{"formula": "monoclinic Ge₄Bi₃SbTe₁₀", "sg": "Pm", "xc": "WC", "remark": "doubtful: it includes the strain energy of another functional's geometry", "heat of formation [eV per atom]": -0.08}
{"formula": "monoclinic CoPd₃Si₄", "sg": "Pm", "case": "at 8 GPa", "xc": "rVV10", "average DOS within approximately ±0.2 eV of the Fermi level [states/eV per atom]": 0.278}
{"formula": "monoclinic ordered Ge₀.₅Si₀.₅P", "sg": "Cm", "case": "+4.5% biaxial strain in the (010) plane", "xc": "PET-OMat-S (machine-learned potential)", "volume per atom [Å³/atom]": 18.4}
{"formula": "trigonal ordered Cd₀.₅Zn₀.₅O", "sg": "P3m1", "xc": "DFT (PBEsol)", "volume per atom [Å³/atom]": 14.0}
{"formula": "orthorhombic iron vanadate", "sg": "Cmmm", "xc": "DFT (PBE)", "average DOS within approximately ±0.2 eV of the Fermi level [states/eV per atom]": 0.660, "spin polarisation near the Fermi level [%]": -69.41, "highest spin moment of any atom [Bohr magnetons]": 1.296, "experimental value": "FeVO4 (P-1): ordered moment 4.51 μB (for Fe, the largest of three sites, along the ellipse's major axis, at 2 K, by neutron diffraction)"}
{"formula": "tetragonal LaTiO₂Te", "sg": "P4/mmm", "xc": "r2SCAN meta-GGA", "remark": "doubtful", "highest spin moment of any atom [Bohr magnetons]": 0.550}
{"formula": "gamma-TiCu", "xc": "SCAN", "volume per atom [Å³/atom]": 13.9, "experimental value": "volume 14.22 Å³/atom (diffraction)"}
{"formula": "InGaN2", "sg": "P-4m2", "case": "+1.5% uniaxial strain along [001]", "xc": "DFT (PBEsol)", "frequency of the lowest Γ-point optical mode (negative values denote imaginary frequencies) [cm⁻¹]": 143.9}